At the DFT-PBEsol level, Pd2F5 [C2/c] shows a volume of 13 Å³/atom.
At the rMS-RPBEl level, NaAu3GeTe4 [P-43m] shows a volume of 31 Å³/atom.
At the MACE-MPA-0 (machine-learned potential) level, KAu2PO4 [I-42m] shows a volume of 16 Å³/atom.
According to SevenNet-0 (machine-learned potential), TiNi3Ge2 [P63/mmc] (-1.6% uniaxial deformation along [0001]) has a volume of 13 Å³/atom.
According to vdW-DF-cx, NaCu3ZrSe2S2 [Cmm2] has a volume of 22 Å³/atom.
At the r2SCAN+rVV10 level, VMo2TaSe8 [P3m1] (+1.5% uniaxial deformation along [11-20]) shows a volume of 21 Å³/atom.
According to CHGNet 0.3.0 (machine-learned potential), Mn4Ni5 [I4/mmm] ((001) biaxial strain, ε = -3%) (remark: not the ground state) has a volume of 12 Å³/atom.
At the DFT-PBEsol level, Ti3Nb [Pmmn] shows a volume of 17 Å³/atom.
At the r2SCAN+D3(BJ)-ATM level, AgSbS16F6 [C2/c] (at 2 GPa) shows a volume of 19 Å³/atom. Measurements on AgSbS16F6 (C2/c) at ambient pressure find a volume of 21.92 Å³/atom (diffraction).
According to SevenNet-l3i5 (machine-learned potential), Mg3Y3PtCu2 [P-62m] has a volume of 22 Å³/atom.
At the DFT-r2SCAN level, Sc4Ni6SiGe [P-3m1] (-1.6% uniaxial deformation along [11-20]) shows a volume of 14 Å³/atom.
According to SevenNet-0 (machine-learned potential), Zr8Co2N [C2/m] (+2.4% uniaxial deformation along [010]) has a volume of 19 Å³/atom.
At the r2SCAN+D3(BJ) level, C10H6Te2 [P-1] ((001) biaxial strain, ε = -2.4%) shows a volume of 12 Å³/atom. In experiments on unstrained C10H6Te2 (P-1), the volume is 13.11 Å³/atom (298 K, diffraction).
According to vdW-DF3-opt2, Pb4Mg2Se5Te [P-3m1] has a volume of 27 Å³/atom.
At the r2SCAN+SOC level, La2Pd4GaAl3 [P-4m2] (-3.6% uniaxial deformation along [001]) shows a volume of 20 Å³/atom.
According to HISS, Gd4BiSbO4 [P4/mmm] has a volume of 21 Å³/atom.